{"compound": "Na2LiTe3", "space_group": "Cmcm", "method": "DFT-PBEsol", "density [g/cm³]": 4.144, "mean distance to the nearest neighbour [Å]": 3.043, "lattice constant a [Å]": 14.06, "lattice constant b [Å]": 8.158, "lattice constant c [Å]": 6.090, "mean distance from the Te site to its first shell of neighbours [Å]": 2.983}
{"compound": "Cu₃Au₃Sn₂", "space_group": "No. 187", "method": "DFT-PBEsol", "density [g/cm³]": 12.71, "lattice constant a [Å]": 6.020, "lattice constant c [Å]": 4.242, "mean distance from the Cu site to its 12 nearest neighbours [Å]": 2.867}
{"compound": "Pt₂Y", "space_group": "No. 227", "method": "DFT (LDA)", "density [g/cm³]": 14.78, "mean distance to the nearest neighbour [Å]": 2.823, "lattice constant a [Å]": 7.551, "mean distance from the Pt site to its 6 nearest neighbours [Å]": 2.670, "experiment": "a = 7.576 Å (diffraction)"}
{"compound": "nickel monosilicide (NiSi)", "space_group": "No. 123", "method": "DFT (LDA)", "density [g/cm³]": 6.688, "mean distance to the nearest neighbour [Å]": 2.434, "lattice constant a [Å]": 2.597, "lattice constant c [Å]": 3.195, "mean distance from the Ni site to its 12 nearest neighbours [Å]": 2.488, "experiment": "NiSi (B31 (MnP type), Pnma): density = 5.86 g/cm³"}
{"compound": "zinc telluride (ZnTe)", "space_group": "No. 216", "method": "DFT (LDA)", "density [g/cm³]": 5.910, "mean distance to the nearest neighbour [Å]": 2.602, "lattice constant a [Å]": 6.008, "mean distance from the Te site to its 4 nearest neighbours [Å]": 2.602, "experiment": "density = 5.64 g/cm³ (300 K), a = 6.103 Å (cubic)"}
{"compound": "Ti₄In₂BO", "space_group": "No. 164", "method": "DFT-PBEsol", "density [g/cm³]": 6.202, "mean distance to the nearest neighbour [Å]": 2.340, "lattice constant a [Å]": 3.168, "lattice constant c [Å]": 13.80, "mean distance from the B site to its 6 nearest neighbours [Å]": 2.169}
{"compound": "HfZrNbTe₆", "space_group": "No. 156", "method": "PBE+D3(BJ)", "density [g/cm³]": 7.701, "mean distance to the nearest neighbour [Å]": 2.847, "lattice constant a [Å]": 3.780, "lattice constant c [Å]": 19.66, "mean distance from the Te site to its 3 nearest neighbours [Å]": 2.847}
{"compound": "L12 TiPt₃", "space_group": "No. 221", "system": "(001) in-plane biaxial strain of +2.4%", "method": "DFT-r2SCAN", "density [g/cm³]": 17.02, "mean distance to the nearest neighbour [Å]": 2.774, "shortest distance from Ti to its first shell of neighbours [Å]": 2.774, "longest distance from Ti to its first shell of neighbours [Å]": 2.842, "strain normal to the (001) plane [%]": -2.558}